Simulation summary

AlCuPdRh [F-43m] was studied in r²SCAN, where its E_form equals -0.64 eV per atom.
Within r²SCAN, BiY5P6 [C2/m] is found to have a compression modulus of 89 GPa.
PuSb [P4/mmm] was studied in r2SCAN+rVV10, where its magnetic moment equals 0.00 Bohr magnetons per atom. When PuSb (Fm-3m) is measured, the saturation moment per atom is 0.335 μB (magnetization along the easy [100] axis).
Within r²SCAN, KPt6AgB2 [P6/mmm] is found to have an intraband plasma frequency of 5.73 eV, an RMS Fermi velocity of 7.62 ×10⁵ m/s, a ρ0 × λ of 11.9 ×10⁻¹⁶ Ω m², a smallest intraband plasma frequency of 5.05 eV, a plasma frequency along the direction where it is highest of 6.89 eV and a ρλ product along the best axis of 9.09 ×10⁻¹⁶ Ω m².